Calculations on ZrPtS4 (P2/m) (uniaxial strain ∥ [010]: +3%) with PBE+D3(BJ) yield a directionally averaged hole effective mass (harmonic mean) of 0.483 m_e, an E_strain of 7.677 meV per atom and a uniaxial normal stress (compression negative) of 4.271 GPa.
Calculations on SrNb2O6 (strontium metaniobate) (P4/mmm) ((001) biaxial strain, ε = +2.25%) with PBE (remark: doubtful) yield a directionally averaged hole effective mass (harmonic mean) of 1.534 m_e.
With PBEsol, we obtain for BaSr2Hf3O9 (P4/mmm) (remark: doubtful) a directionally averaged hole effective mass (harmonic mean) of 1.246 m_e.
Calculations on Al2GeSiO7 (Cm) with PBEsol (remark: doubtful) yield a directionally averaged hole effective mass (harmonic mean) of 1.823 m_e.
Calculations on Ga2BP3 (Imm2) (-1.5% biaxial strain in the (001) plane) with PBEsol yield a directionally averaged hole effective mass (harmonic mean) of 0.242 m_e, an E_strain of 4.618 meV per atom and a mean in-plane normal stress in the tension-positive convention of -2.985 GPa.
Calculations on GeBr4 (germanium(IV) bromide) (P-43m) ((001) biaxial strain, ε = +4.5%) with r2SCAN+D3(BJ) (remark: doubtful) yield a directionally averaged hole effective mass (harmonic mean) of 2.512 m_e.
With PBE, we obtain for LaLuAl2O6 (P4/mmm) (remark: doubtful) a directionally averaged hole effective mass (harmonic mean) of 0.883 m_e.
With BLYP, we obtain for ScBO3 (scandium orthoborate) (R-3c) (in the AlBO3 lattice) a directionally averaged hole effective mass (harmonic mean) of 1.329 m_e.
With PBEsol, we obtain for Hf3TiO8 (Immm) (-1.5% uniaxial strain along [100]) a directionally averaged hole effective mass (harmonic mean) of 2.100 m_e, an E_strain of 3.418 meV per atom and a uniaxial normal stress (compression negative) of -6.032 GPa.
With PBE+D3(BJ), we obtain for SbVBr8 (P2) (remark: doubtful: the gap is so narrow that the bands may be inverted) a directionally averaged hole effective mass (harmonic mean) of 0.796 m_e.
With PBE, we obtain for Cu2V2O7 (C2/m) a directionally averaged hole effective mass (harmonic mean) of 3.500 m_e and a largest on-site spin moment of 0.494 μB. Experiment gives Cu2V2O7 (Fdd2) an ordered moment of 0.84 μB (for Cu, 5 K, neutron powder diffraction).
Calculations on Al3PAs2 (P3m1) with AM05 yield a directionally averaged hole effective mass (harmonic mean) of 0.312 m_e.